Computed values

We ran r²SCAN+rVV10 on TaZrTiSe<sub>6</sub> in P3m1, #156 ((0001) plane strained biaxially by -0.75%) and found that its mean atomic volume is 22.9 Å^3/atom.
When Ga4As3Bi in P-43m is calculated with GFN1-xTB (tight binding), the mean atomic volume is 27.3 Å^3/atom.
We ran rVV10 on Ir<sub>4</sub>YCa in F-43m, #216 and found that its mean atomic volume is 18.7 Å^3/atom.
When VBaN<sub>3</sub> in Cmcm, #63 is calculated with r²SCAN+SOC, the mean atomic volume is 15.6 Å^3/atom.
When CuBaGe<sub>3</sub> in I4mm, #107 is calculated with HSE12s, the mean atomic volume is 21.4 Å^3/atom.
When NbLi<sub>3</sub>O<sub>4</sub> in I4/mmm, #139 ((110) plane strained biaxially by -0.75%) is calculated with TM, the mean atomic volume is 8.7 Å^3/atom. Experiment gives unstrained NbLi3O4 (C2/m) a volume of 9.39 Å³/atom (20 K, diffraction).
When InTaHf<sub>2</sub>C in P4/mmm, #123 is calculated with PET-OMat-S (machine-learned potential), the mean atomic volume is 17.8 Å^3/atom.
We ran rVV10 on SbBiTeSe2 in Cm and found that its mean atomic volume is 31.4 Å^3/atom.
When CaMg2Cu4 in I4/mmm is calculated with PBEsol, the mean atomic volume is 16.5 Å^3/atom.
When 2H-NbSe<sub>2</sub> ((0001) plane strained biaxially by +4.5%) is calculated with r²SCAN+rVV10, the mean atomic volume is 24.2 Å^3/atom. Measurements on unstrained NbSe2 (P63/mmc) find a volume of 21.44 Å³/atom (diffraction).
We ran r²SCAN+D3(BJ) on InNaO<sub>2</sub> in I-42d, #122 (remark: doubtful: it relaxed to a cell whose proportions differ from the given one's by over 8%) and found that its mean atomic volume is 14.8 Å^3/atom.
When C54-TiSi<sub>2</sub> is calculated with HSEsol, the mean atomic volume is 13.6 Å^3/atom. Experimentally, TiSi2 (Fddd) has a volume of 14.14 Å³/atom (diffraction).